DFT results

CuC2NH2I (P-1); PBEsol+D3 (remark: doubtful); electron band mass: 1.84 m_0
Li2TiN2 (P-3m1), +2.4% uniaxial strain along [1-100]; PET-MAD-S 1.6+D3(BJ) (machine-learned potential); cell volume per atom: 8.7 A^3/atom
zinc telluride (No. 186), at 1 GPa; DFT (PBEsol); cell volume per atom: 27.4 A^3/atom; vs experiment: ZnTe (F-43m) at ambient pressure: volume 28.22 Å³/atom (diffraction)
BaCaBiSbO6 (R3); MACE-MPA-0 (machine-learned potential); cell volume per atom: 15.5 A^3/atom
Al3Ru2 (No. 139), -2% uniaxial strain along [100]; PBEsol+DMFT; maximum long-time d-shell magnetic moment in the paramagnetic phase: 0.021 μ_B; largest instantaneous d-electron local moment: 1.359 μ_B; quasiparticle mass enhancement factor m*/mb: 1.081
AlPt2Co2 (No. 12); optB88-vdW (remark: doubtful: it includes the strain energy of another functional's geometry); formation energy per atom: -0.37 eV atom⁻¹
Al4Ga2P3As3 (No. 156); r2SCANh; calculated band-gap energy: 2.05 eV
AlMg (No. 63); hybrid DFT (HSE06) (remark: doubtful); ⟨vF⟩: 10.77 10⁵ m/s